| compound | space group | system | method | remark | result | expt. |
|---|---|---|---|---|---|---|
| rhombohedral Cr3C2N | R-3m | - | PBE | - | calculated density 6.52 g/cm³; signed distance to the hull of all other phases (positive above) 89 meV/atom; atomization energy per atom 5.72 eV per atom; electronic DOS g(E_F) 0.30 per eV per atom | - |
| tetragonal BaCrBr4 | I4/mcm | - | r2SCAN+rVV10 | - | calculated density 4.30 g/cm³; signed distance to the hull of all other phases (positive above) 64 meV/atom; atomization energy per atom 3.69 eV per atom | - |
| C | P6/mmm | - | r2SCAN+D3 | - | calculated density 2.15 g/cm³; signed distance to the hull of all other phases (positive above) 10 meV/atom; electronic DOS g(E_F) 0.01 per eV per atom | C (hexagonal (graphite), P63/mmc): density 2.25 g/cm³ |
| tetragonal Co7PdN2 | P4/mmm | - | r²SCAN | - | ΔE_f 0.04 eV per atom | - |
| monoclinic Ca2Mg(BO3)2 | C2/m | - | r2SCAN+rVV10 | - | elastic shear modulus 38 GPa; Young's modulus of elasticity 104 GPa | - |
| CaCO3 | P21/m | - | r²SCAN | - | calculated density 2.87 g/cm³; signed distance to the hull of all other phases (positive above) 19 meV/atom; atomization energy per atom 6.06 eV per atom | CaCO3 (R-3c): cohesive energy 2850 kJ/mol (standard enthalpy of atomisation); CaCO3 (calcite, R-3c): density 2.71 g/cm³ (298 K) |
| orthorhombic La2NiPt | Amm2 | - | r²SCAN | - | calculated density 9.13 g/cm³; signed distance to the hull of all other phases (positive above) 7 meV/atom; atomization energy per atom 5.31 eV per atom; electronic DOS g(E_F) 0.76 per eV per atom | - |
| orthorhombic LiBC2O4F2 | Cmcm | - | r²SCAN | - | ΔE_f -2.02 eV per atom | - |
| tetragonal BaLa2ZnS5 | I4/mcm | - | PBE | - | ΔE_f -1.89 eV per atom | - |
| CeNiSi2 | Cmcm | - | PBE | - | total magnetic moment per atom 0.00 μB per atom | - |
| orthorhombic Sc2Mn3Fe | Cmcm | - | r²SCAN | - | calculated density 5.38 g/cm³; signed distance to the hull of all other phases (positive above) 70 meV/atom; atomization energy per atom 3.81 eV per atom; electronic DOS g(E_F) 0.53 per eV per atom | - |
| rhombohedral HoTm3O6 | R-3 | - | PBE | 4f levels left out | calculated band gap 3.95 eV | - |
| trigonal Cu3Mg2V2O10 | P-3m1 | - | r²SCAN | - | ΔE_f -2.03 eV per atom | - |
| tetragonal FeNi2Ir | P4/mmm | - | PBE | - | total magnetic moment per atom 1.18 μB per atom | - |
| hexagonal K2UTcO6 | P-6m2 | - | r²SCAN | - | volume 15.4 Å³ per atom | - |
| tetragonal V5Ga3 | I4/mcm | - | PBE | - | elastic shear modulus 81 GPa; Young's modulus of elasticity 208 GPa | - |
| cubic Cu4VCl7 | F-43m | - | r2SCAN+U | - | elastic shear modulus 5 GPa; Young's modulus of elasticity 15 GPa | - |
| orthorhombic Li2CdHfS4 | Pmn21 | - | HSE06 | - | calculated band gap 3.87 eV | - |
| monoclinic Fr2KMnO4 | P21/m | - | r2SCAN+U | - | volume 22.2 Å³ per atom | - |
| FeGe2 | I4/mcm | double counting: fixed, kelvin: 600 | PBEsol+DMFT at 600 K with a fixed double counting, paramagnetic | - | DMFT-calculated electronic gap of the paramagnet 0.0 eV; correlation-induced mass enhancement calculated with DMFT 2.6; DMFT Sommerfeld coefficient C_el/T per formula unit 32.7 mJ/(mol K²); largest dynamically screened local magnetic moment along a single axis in the paramagnetic phase (DMFT) 0.9 Bohr magnetons; largest equal-time local moment along one axis in DMFT 1.90 Bohr magnetons | FeGe2 (I4/mcm): band gap 0 eV (metallic, no gap) |
| Li3OCl | Pm-3m | - | HSE06 | - | total magnetic moment per atom 0.00 μB per atom | - |
| monoclinic ordered Mg0.5Zn0.5Be2N2 | P2/m | - | HSEsol | - | calculated band gap 4.94 eV | - |
| trigonal Ba3AgCoFeO8 | P3m1 | - | r2SCAN+U | - | calculated density 5.80 g/cm³; signed distance to the hull of all other phases (positive above) 60 meV/atom | - |
| orthorhombic La3Mn4Sn4 | Immm | - | r²SCAN | - | calculated density 6.76 g/cm³; signed distance to the hull of all other phases (positive above) -12 meV/atom; atomization energy per atom 3.99 eV per atom; electronic DOS g(E_F) 0.49 per eV per atom | - |